{"compound": "rhombohedral Bi2Se3", "system": "-1.2% [11-20] uniaxial strain", "experiment": "unstrained Bi2Se3 (R-3m): volume 28.38 Å³/atom (diffraction)", "method": "LDA", "volume [Å³ per atom]": 27.1}
{"compound": "Ba2HFI2", "space_group": "P-4m2", "system": "using the Ba2HFBr2 cell parameters", "method": "GGA-PBEsol", "remark": "without LO-TO splitting", "top optical phonon [cm⁻¹]": 840}
{"compound": "Ag2CuAsTe4", "space_group": "I-4", "system": "+2% isotropic strain within the (110) plane", "method": "r²SCAN+D3(BJ)-ATM+SOC", "density of states within about 0.2 eV of the Fermi level [states/eV per atom]": 0.237}
{"compound": "KTlO2", "space_group": "P63/mmc", "system": "using the KInO2 cell parameters", "method": "AK13", "mean electronic relative permittivity": 4.067, "long-wavelength refractive index (mean over directions)": 2.017}
{"compound": "BaSrAsI", "space_group": "R3m", "system": "-0.8% biaxial strain in the (11-20) plane", "method": "LDA", "energy relative to the unstrained cell [meV/atom]": 0.901, "mean in-plane stress, positive in tension [GPa]": -0.490}
{"compound": "MgZrPd2", "space_group": "Fm-3m", "method": "rSCAN", "energy of formation [eV per atom]": -0.72}
{"compound": "Li2HgI4", "space_group": "P-42m", "method": "GGA-PBEsol", "computed smallest direct gap [eV]": 1.522}
{"compound": "Li3Te2", "space_group": "P4mm", "method": "SevenNet-0 (machine-learned potential)", "volume [Å³ per atom]": 23.5}
{"compound": "fergusonite LuNbO4", "space_group": "C2/c", "method": "r²SCAN+D3(BJ)-ATM", "mean electronic relative permittivity": 4.621, "long-wavelength refractive index (mean over directions)": 2.150}
{"compound": "Sc2TiCu3", "space_group": "Cmmm", "method": "GGA-PBEsol", "lowest optical phonon at the zone centre (negative if imaginary) [cm⁻¹]": 22.60}
{"compound": "Ti2Co3NiAl6", "space_group": "I4mm", "method": "optB88-vdW", "density of states within about 0.4 eV of the Fermi level [states/eV per atom]": 0.630}
{"compound": "Cd5STe4", "space_group": "I-4", "method": "HSE06", "computed smallest direct gap [eV]": 1.522}
{"compound": "KLi2SbS4", "space_group": "I-42m", "method": "r²SCAN", "computed smallest direct gap [eV]": 2.572}
{"compound": "zinc-blende HgTe", "system": "+2.4% equibiaxial strain in (001), other strain components zero", "experiment": "HgTe (zinc blende, F-43m): highest zone-centre phonon 116 cm⁻¹ (film, 1.5 K, resonant Raman scattering)", "method": "GGA-PBEsol", "remark": "without LO-TO splitting", "top optical phonon [cm⁻¹]": 98}
{"compound": "Cu2Pt", "space_group": "Fd-3m", "method": "WC", "density of states within about 0.2 eV of the Fermi level [states/eV per atom]": 0.346}
{"compound": "BaRh2Ge2", "space_group": "I4/mmm", "method": "GGA-PBEsol", "volume [Å³ per atom]": 20.4}
{"compound": "Zn2CuAl", "space_group": "Cmmm", "method": "r²SCAN-L", "density of states within about 0.2 eV of the Fermi level [states/eV per atom]": 0.284, "mean Fermi velocity [10⁵ m/s]": 10.25}
{"compound": "Ge2SSeTe2", "space_group": "P3m1", "method": "r²SCAN", "computed band gap [eV]": 0.00}
{"compound": "InGa3AsSb3", "space_group": "Cm", "method": "GGA-PBEsol", "volume [Å³ per atom]": 22.7}
{"compound": "MgZn2O3", "space_group": "I4/mmm", "system": "-0.8% biaxial strain in the (001) plane", "method": "r²SCAN", "mean lattice thermal conductivity at 300 K [W/(m K)]": 15.05, "lattice thermal conductivity across the c axis at 300 K [W/(m K)]": 17.05, "mean lattice thermal conductivity at 300 K with a single isotope of each element [W/(m K)]": 15.31}
{"compound": "RbGeP", "space_group": "R3m", "method": "r²SCAN", "mean electron mass [electron masses]": 0.35}
{"compound": "BaPt2Zn2", "space_group": "I4/mmm", "method": "optPBE-vdW", "density of states within about 0.2 eV of the Fermi level [states/eV per atom]": 0.367}
{"compound": "ZrRhPt", "space_group": "P63/mmc", "system": "using the TiRhPt cell parameters", "method": "HSE06", "density of states within about 0.2 eV of the Fermi level [states/eV per atom]": 0.404}
{"compound": "IrCo3GeSi3", "space_group": "R3", "method": "GGA-PBEsol", "lowest optical phonon at the zone centre (negative if imaginary) [cm⁻¹]": 137.7}